Simulation summary

## GaPb3 [Fm-3m]
r2SCAN meta-GGA results
volume: 28.5 Å3/atom

## CoPd [R-3m, No. 166]
SevenNet-0 (machine-learned potential) results
volume: 13.5 Å3/atom

## CuAl2 [P-3m1, No. 164]
revPBE results
volume: 15.0 Å3/atom
measured: CuAl2 (I4/mcm): volume = 14.96 Å³/atom (diffraction)

## VFeIrGe [F-43m, No. 216]
SevenNet-l3i5 (machine-learned potential) results
remark: not the ground state
volume: 13.2 Å3/atom

## TaNbAsP [Imm2, No. 44], -2.4% biaxial strain in the (010) plane
SevenNet-0 (machine-learned potential) results
volume: 16.7 Å3/atom

## L12 Fe3Pd [Pm-3m]
SevenNet-0 (machine-learned potential) results
volume: 13.0 Å3/atom
measured: volume = 13.91 Å³/atom (diffraction)

## Ni2AuSn [Cmcm]
DFT (PBEsol) results
volume: 14.2 Å3/atom

## RhCuAl4 [I422], +2.4% uniaxial strain along [001]
DFT (PBEsol) results
volume: 15.1 Å3/atom